First-principles data

| formula | symmetry | system | method | computed smallest direct gap [eV] | measured |
|---|---|---|---|---|---|
| Tl2HgSnTe4 (100) | I-42m, No. 121 | 4.2 Å slab | HISS+SOC | 1.063 | - |
| germanium ditelluride (GeTe$_{2}$) | No. 15 | (001) facet, 20.1 Å thin film | HSE12s | 1.005 | - |
| aluminum thiophosphate (AlPS$_{4}$) | No. 12 | 2D form, 2-layer slab | r2SCAN+D3(BJ) | 2.521 | - |
| Ga$_{3}$NPSb | No. 8 | (010) facet, 3.7 Å thin film | HISS | 2.935 | - |
| CsAlSe$_{2}$ | No. 15 | (100) facet, 10.6 Å thin film | r²SCAN | 2.832 | - |
| niobium oxide arsenate (NbAsO$_{5}$) | No. 85 | - | HSE | 5.345 | - |
| Sr$_{4}$BiTe$_{2}$Br | No. 139 | (100) facet, 6.6 Å thin film | HISS+SOC | 1.811 | - |
| Sr$_{5}$SSe$_{4}$ | No. 139 | (100) facet, 4.4 Å thin film | HISS | 3.497 | - |
| CaBiBS4 | C2/m | - | r2SCAN+D3(BJ) | 2.091 | - |
| ZnTe | P63mc | (10-10) surface, 7.4 Å film | r²SCAN | 1.869 | bulk ZnTe (F-43m): band gap 2.39 eV (2 K) |
| InSb$_{3}$STe$_{5}$ | No. 8 | 2D form, 2-layer slab | HSE06+D3 | 0.859 | - |
| Cd$_{2}$HgSSe$_{2}$ | No. 36 | - | r2SCAN+D3(BJ)-ATM | 0.696 | - |
| Cd$_{4}$ZnTe$_{5}$ | No. 82 | - | N12-SX | 1.580 | Cd4ZnTe5 (alloy, F-43m): band gap 1.57 eV (300 K, optical transmission cut-on) |
| Ca$_{2}$CdAsBi | No. 36 | (100) facet, 8.9 Å thin film | HISS+SOC | 0.590 | - |
| Ga3Al2P2Sb3 | Cm | (010) surface, 8.3 Å film | HSE | 1.627 | - |
| scheelite-type hafnium germanate | - | - | DFT-LDA | 4.370 | - |
| Sr$_{3}$SSe$_{2}$ | No. 71 | (010) facet, 6.1 Å thin film | v2-sregTM | 2.693 | - |
| Tl2PtCl4Br2 (101) | I4/mmm, No. 139 | 5.7 Å slab | r²SCAN | 1.921 | - |
| NaCaClBr$_{2}$ | No. 63 | (100) facet, 4.1 Å thin film | HSEsol | 5.130 | - |
| Sr2ZnNAs | P21/m | (100) surface, 19.5 Å film | TM | 0.509 | - |
| Rb2PdH2 | I4/mmm | (001) surface, 6.3 Å film | HSE | 1.997 | - |
| YAl$_{3}$O$_{6}$ | No. 15 | (001) facet, 10.2 Å thin film | DFT-LDA | 3.625 | - |
| CdSiN$_{2}$ | No. 122 | (110) facet, 13.5 Å thin film | HISS+SOC | 3.515 | - |
| Al$_{5}$AsSb$_{4}$ | No. 44 | (100) facet, 4.3 Å thin film | HSE12s+SOC | 2.043 | - |